Computed values

Formula & Symmetry & System & Method & Remark & Result & observed \\
\hline
WMoO4 & Cm & - & RPBE & - & hole mass (harmonic mean over directions) 0.486 m_e & - \\
CoSO4 & Cmcm & - & PBEsol+U & - & net magnetic moment 0.50 μB per atom & - \\
Ta2O5 & Pmmn & - & DFT-PBE & - & volume 14.2 Å³ per atom & Ta2O5 (Pmmm): volume 12.73 Å³/atom (diffraction) \\
ZrGeO4 & P-4m2 & at 12 GPa & DFT-PBEsol & doubtful & hole mass (harmonic mean over directions) 2.117 m_e & - \\
Al$_3$AsB$_3$N$_5$ & Amm2 & - & PET-MAD-S 1.6 (machine-learned potential) & doubtful: it includes the strain energy of another functional's geometry & formation energy -0.60 eV per atom & - \\
Mg2ZnTe3 & I-4m2 & - & HSE06@PBE & - & calculated band gap 2.63 eV & - \\
HfNiSi$_2$ & Pmn2$_1$ & - & DFT-PBEsol & - & formation energy -0.66 eV per atom & - \\
epsilon-titanium dihydride & - & +1% biaxial strain in the (110) plane, other dimensions held & revPBE & - & density of states within about 0.2 eV of the Fermi level 0.545 states/eV per atom; mean Fermi velocity 1.934 10⁵ m/s; energy relative to the unstrained cell 1.474 meV/atom; mean in-plane stress, positive in tension 2.673 GPa & - \\
O$_4$Sn$_3$Zn & I4mm & -2% uniaxial strain along [001] & PBE+D3(BJ) & without LO-TO splitting & highest zone-center phonon frequency 548 cm⁻¹ & - \\
Al$_5$CuIr & P$\bar{6}$m2 & +4.5% biaxial strain in the (0001) plane & DFT-PBE & doubtful & density of states within about 0.4 eV of the Fermi level 0.398 states/eV per atom; energy relative to the unstrained cell 22.14 meV/atom & - \\
AlGaInP$_3$ & Imm2 & - & DFT-PBEsol & - & longitudinal speed of sound in a polycrystal 5.922 km/s; transverse speed of sound in a polycrystal 3.308 km/s; elastic Debye temperature 392.1 K & - \\
Hf$_2$MoN$_5$Nb$_2$ & I4mm & - & WC & - & calculated band gap 0.00 eV & - \\